DFT results

Formula & Space group & System & Theory & Remark & Calculated electronic band gap [eV] & expt. \\
\hline
Sc2GeSiO7 & Cm & - & optB86b-vdW & - & 4.5 & - \\
1T-TiTe2 & P-3m1 & sheet, 2 layers & r²SCAN+D3(BJ)-ATM & - & 0.0 & bulk TiTe2 (P-3m1): band gap 0 eV (metallic, no gap) \\
HfZrTi3N5 & Imm2 & - & r²SCAN+rVV10 & - & 0.0 & - \\
Ga4TeSe3 & Cm & two-dimensional crystal, 1L nanosheet & PBE0@PBE & - & 3.1 & - \\
ZrRuV & P-62m & - & PW91 & - & 0.0 & - \\
WTiO4 & P2_1/c & - & PBEsol+U & - & 0.0 & - \\
4H-SiC (10-10) & - & H-terminated 8.0 Å slab & PBE0@PBE & - & 4.4 & bulk SiC (4H polytype, P63mc): band gap 3.26 eV \\
γ''-FeN (110) & - & film thickness 8.9 Å & RPBE & doubtful & 0.0 & - \\
GaAlO3 (11-20) & R-3 & film thickness 4.9 Å & HSE06@PBE & - & 3.6 & GaAlO3 (alloy, R-3c): band gap 6.45 eV (film, XPS energy-loss onset) \\
Nb2O5 (010) & Pmmn & film thickness 12.9 Å & HSE06@PBE & - & 3.1 & Nb2O5 (phase not stated): band gap 3.4 eV (n-type) \\
GeCr2SiTe6 & R3 & two-dimensional crystal, layer count 3 & PBE+D3(BJ) & - & 0.3 & - \\
ZnGaPS (11-20) & R3m & film thickness 5.7 Å & HSE06@PBE & - & 2.0 & - \\